EuIrAl4Si2 (P4/mmm): calculated and measured properties

Lattice constant a
- calculated, DFT (PBEsol): 4.169 Å
- expt.: 4.194 Å (single crystal, 295 K, single-crystal X-ray diffraction)

Lattice constant c
- calculated, DFT (PBEsol): 8.179 Å
- expt.: 8.269 Å (295 K, diffraction)

Net moment
- calculated, DFT (PBE): 0 μB/atom
- calculated, r2SCAN meta-GGA: 0 μB/atom
- expt.: 0.875 μB (saturation moment per atom, tetragonal ordered KCu4S3-type, single crystal, 2 K, isothermal magnetization)

Volume
- calculated, r2SCAN meta-GGA: 18.07 Å³/atom
- calculated, DFT (PBE): 18.28 Å³/atom
- expt.: 18.18 Å³/atom (295 K, diffraction)